Calculated properties

Task: estimate the HSE06 hybrid DFT result for Cd1 Li9 Mg2 O3 (space group P-3m1) (remark: doubtful: it includes the strain energy of another functional's geometry).
Answer: formation energy from the elements -0.81 eV/atom

Task: estimate the MGGAC result for B3 V1 (space group R-3m) (+1.6% uniaxial strain along [1-100]).
Answer: calculated E_g 0.00 eV

Task: estimate the r2SCAN meta-GGA result for CuBS2 (space group I-42d) (+2.25% shear strain between [110] and [001]).
Answer: strain energy per atom 1.936 meV per atom and τ_shear 1.969 GPa

Task: estimate the MACE-MPA-0 (machine-learned potential) result for CaZnCdWO6 (space group R3).
Answer: polycrystalline shear modulus in the Voigt-Reuss-Hill approximation 47.80 GPa, E_Hill 125.2 GPa, elastic stiffness coefficient c11 197.7 GPa, elastic stiffness coefficient c12 88.83 GPa, elastic stiffness coefficient c13 70.80 GPa and elastic stiffness coefficient c33 147.9 GPa

Q: What does PET-OMat-S (machine-learned potential) give for Co1 Pd9 V2 (space group P4/mmm)?
A: The formation energy from the elements is -0.16 eV/atom.

Q: What does r2SCAN+rVV10 give for Ce1 Pt1 Si1 (space group I41md)?
A: The atomic volume is 20.5 A^3/atom.

Q: What does rev-vdW-DF2 give for Ca3 Cl2 Cu2 O4 (space group I4/mmm) (+2% biaxial strain in the (100) plane, other dimensions held)?
A: The electronic DOS in a window of about ±0.4 eV centered on the Fermi energy is 0.149 states/eV per atom.

Q: What does r2SCAN+rVV10 give for C10H10FeN4O10 (space group P-1) (at 4.5 GPa)?
A: The atomic volume is 8.2 A^3/atom.
In experiments on C10H10FeN4O10 (P-1) at ambient pressure, the volume is 10.39 Å³/atom (298 K, diffraction).

Q: What does HSE03 give for Hf1 Se4 Te1 (space group C2/m) (remark: doubtful)?
A: The electron effective mass is 0.15 m₀.

Q: What does r2SCAN+D3(BJ) give for C10H8N2 (space group P21/c) (remark: doubtful)?
A: The hole effective mass (harmonic mean over directions) is 3.978 m₀.

Task: estimate the HSE06+D3(BJ) result for C12H8AuN5O3 (space group C2) (+1.5% biaxial strain in the (001) plane).
Answer: electron effective mass 3.39 m₀

Q: What does HSE06 hybrid DFT give for Ba6 Ge1 O2 Si1 (space group I-42m) (+3% uniaxial strain along [110])?
A: The calculated E_g^dir is 0.289 eV.

Q: What does r2SCAN meta-GGA give for HfNbN (space group P4/nmm)?
A: The bulk elastic modulus is 220 GPa.

Task: estimate the r2SCAN meta-GGA result for Ag1 In1 Se2 (space group R-3m) (-1% uniaxial strain along [11-20]).
Answer: atomic volume 22.5 A^3/atom
When unstrained Ag1 In1 Se2 (I-42d) is measured, the volume is 27.27 Å³/atom (diffraction).

Q: What does PET-MAD-S 1.6 (machine-learned potential) give for O3 Sb2 (space group Pccn)?
A: The atomic volume is 16.7 A^3/atom.
Experiment gives O3 Sb2 (Pccn) a volume of 16.50 Å³/atom (diffraction).

Q: What does HSE06 hybrid DFT give for Cu2 K2 S1 Te1 (space group Amm2)?
A: The calculated E_g is 2.40 eV.